Calculated properties

r2SCAN+U predicts that InV2O6 in P-1 has a V/N of 11.4 Å³ per atom.
Experimentally, SrIn2P2 (P63/mmc) has a volume of 25.86 Å³/atom (90 K, diffraction). r2SCAN+rVV10 gives the strontium indium phosphide SrIn2P2 in No. 194 a V/N of 26.1 Å³ per atom.
r²SCAN gives intermetallic YNiAl3 in No. 62 a V/N of 17.3 Å³ per atom.
In experiments on InP (F-43m), the volume is 25.27 Å³/atom (diffraction). r²SCAN gives WZ InP a V/N of 25.8 Å³ per atom.
r2SCANh predicts that CaAg2SiSe4 in No. 23 has a V/N of 24.5 Å³ per atom.
In the lab, Sr2ZnGe2O7 (P-421m) shows a volume of 14.75 Å³/atom (diffraction). r²SCAN predicts that Sr2ZnGe2O7 melilite has a V/N of 14.8 Å³ per atom.
r²SCAN gives MnAs2O6 in No. 162 a V/N of 10.4 Å³ per atom.
Measurements on BaCu2S2 (Pnma) find a volume of 19.51 Å³/atom (diffraction). r²SCAN gives BaCu2S2 in I41/amd a V/N of 25.0 Å³ per atom.
Experimentally, PdBi (P63/mmc) has a volume of 22.04 Å³/atom (diffraction). r²SCAN predicts that intermetallic PdBi in No. 14 has a V/N of 21.4 Å³ per atom.
Experimentally, BaCu3O4 (Cmmm) has a volume of 14.80 Å³/atom (diffraction). r²SCAN gives BaCu3O4 in Cmmm a V/N of 14.9 Å³ per atom.
r2SCANh predicts that CuHg2GaS4 in I-4 has a V/N of 21.9 Å³ per atom.
r2SCAN+rVV10 predicts that Rb2MgSnTe4 in I-42m has a V/N of 35.7 Å³ per atom.
r²SCAN gives BaPrBi in I4/mmm a V/N of 39.8 Å³ per atom.
r²SCAN predicts that the calcium iron niobium oxide Ca2FeNbO6 in No. 14 has a V/N of 11.7 Å³ per atom.
r²SCAN predicts that MgIr6Al5 in Immm has a V/N of 13.5 Å³ per atom.
HSE06+D3 predicts that the sodium indium oxide NaInO2 in No. 166 has a V/N of 11.9 Å³ per atom.